Computed values

With PBEsol, we obtain for W3Mo2N5 (Cm, No. 8) (+1% (001) biaxial strain) a computed band gap Eg of 0.00 eV.
With PET-OMat-S (machine-learned potential), we obtain for Zr3Ga4 (Immm) an atomic volume of 19.0 Å^3/atom.
With r2SCAN, we obtain for Ti2Mn2VNiAl2 (P-4m2, No. 115) an E_form of -0.32 eV per atom.
With r2SCAN, we obtain for SnC9Si2 (P-4m2, No. 115) (under uniaxial strain of +1.2% in the [110] direction) an atomic volume of 8.7 Å^3/atom.
Calculations on CaCe3Se4 (Cmmm, No. 65) with r2SCAN yield a density of states N(E) averaged over approximately EF ± 0.2 eV of 0.975 states/eV per atom, a spin polarization P close to the Fermi level of 59.99 % and a max. atomic spin moment ms of 1.253 μ_B.
Calculations on Fe9Al2Ge (P-3m1, No. 164) with PBEsol yield an atomic volume of 11.6 Å^3/atom.
Calculations on CdAl2SnO6 (P-3m1, No. 164) (+1% (0001) biaxial strain) with r²SCAN+D3(BJ) yield a relative change in the (0001) interplanar spacing of -2.844 %.
Calculations on C7H6N4Te3 (P-1) with r²SCAN+D4 yield a hole effective mass (harmonic mean over directions) of 1.559 m_e.
With r2SCAN, we obtain for SrAlGeH (P3m1, No. 156) (+2% biaxial (10-10) strain at constant perpendicular cell length) a mean nearest-neighbor separation of 2.126 angstrom.
Calculations on C12H4I4Se2S4 (P-1) with r²SCAN+rVV10 yield an E_form of 0.22 eV per atom.
Calculations on LaYO2Te (I4mm) (-0.8% biaxial strain in the (001) plane) with BLYP yield a computed Eg (direct) of 2.347 eV.
Calculations on body-centered tetragonal In with r2SCAN yield an atomic volume of 26.4 Å^3/atom. When In (I4/mmm) is measured, the volume is 26.02 Å³/atom (diffraction).
Calculations on MgHfO3 (P4mm, No. 99) with PBEsol yield an E_form of -2.96 eV per atom.
Calculations on WRh4 (I4/m, No. 87) with SevenNet-l3i5 (machine-learned potential) yield an E_form of -0.21 eV per atom.
With LDA, we obtain for Zr2Ti3Cr (R-3m, No. 166) a magnetic moment of 0.20 μB/atom.
With PET-OMAD-S (machine-learned potential), we obtain for CuGePS (R3m, No. 160) an E_form of -0.25 eV per atom.
With r²SCAN0, we obtain for In2Ga4Te5Se (Cm, No. 8) (+3% (010) biaxial strain) a computed band gap Eg of 2.39 eV.
With HSE06, we obtain for ScPt6Ag (P4/mmm, No. 123) (+0.8% (001) biaxial strain) an atomic volume of 15.7 Å^3/atom.
Calculations on CuAlS2 (R3m, No. 160) with PBE0 yield a computed Eg (direct) of 1.557 eV and a median optical transition energy of 7.819 eV. As measured, CuAlS2 (I-42d) has a band gap of 3.49 eV (300 K, optical).
With PBEsol, we obtain for zinc blende MgSe (+1.5% (001) biaxial strain) an atomic volume of 26.3 Å^3/atom.
With rVV10, we obtain for C15H10O2 (P-1, No. 2) a hole effective mass (harmonic mean over directions) of 2.261 m_e.
Calculations on Ti3AlN2 MAX phase with PBEsol+SOC yield a density of states N(E) averaged over approximately EF ± 0.4 eV of 0.462 states/eV per atom.
With PET-OMat-S (machine-learned potential), we obtain for Pd9NiAg2 (P4/mmm, No. 123) an E_form of -0.01 eV per atom.
With r2SCAN, we obtain for Hf5MoCu2 (I4/mmm) an E_form of -0.01 eV per atom.
With r2SCAN, we obtain for CoNiCu3Al5 (P4mm, No. 99) a bulk modulus of 152 GPa.
With vdW-DF-cx, we obtain for Hg2Ga3AlIn2 (Immm) (remark: doubtful: it includes the strain energy of another functional's geometry) an E_form of 0.06 eV per atom.
With r²SCAN+D3(BJ), we obtain for C3H9ClSi (P21/m, No. 11) (strained +3.6% in shear between [001] and [010]) a computed band gap Eg of 6.47 eV.
With r2SCAN, we obtain for VTi2Si2C5 (P3m1, No. 156) (constrained to the NbTi2Si2C5 lattice) a density of states N(E) averaged over approximately EF ± 0.2 eV of 0.383 states/eV per atom, a spin polarization P close to the Fermi level of 59.42 %, a G_VRH of 73.92 GPa, a Young's modulus E in the Hill approximation of 191.4 GPa, a single-crystal elastic constant C11 of 294.8 GPa and a single-crystal elastic constant C12 of 95.59 GPa.
Calculations on NiAs-type AlP (P63/mmc) (-1.5% biaxial strain in the (11-20) plane) with r2SCAN yield a cell length a of 3.563 angstrom, a c-axis lattice parameter of 5.631 angstrom, a crystallographic density Dx of 3.070 g/cc, a mean nearest-neighbor separation of 2.487 angstrom, a minimum distance from P to its nearest neighbors of 2.487 angstrom and a maximum first-shell bond length around phosphorus of 2.512 angstrom. Experiment gives unstrained AlP (cubic, F-43m) a density of 2.4 g/cm³ (300 K).
Calculations on Ti6InSn (Pm-3, No. 200) with SevenNet-l3i5 (machine-learned potential) yield a lowest Γ-point phonon frequency excluding acoustic modes (imaginary reported as negative) of 65.91 cm⁻¹.
Calculations on YGeTaO6 (P312, No. 149) (-3% (0001) biaxial strain) with r2SCAN yield a strong-absorption onset (α = 10 μm⁻¹) of 4.984 eV, an optical reflectivity at a wavelength of 589 nm of 12.35 %, an index of refraction n for 589 nm light of 2.084, an imaginary refractive index (589 nm) of 0.000, an index of refraction n for 193 nm light of 2.094 and an imaginary refractive index (193 nm) of 0.806.
With OFR2, we obtain for O (Cmme) (remark: doubtful: it includes the strain energy of another functional's geometry) an energy relative to the C2/m phase of -20.24 meV per atom.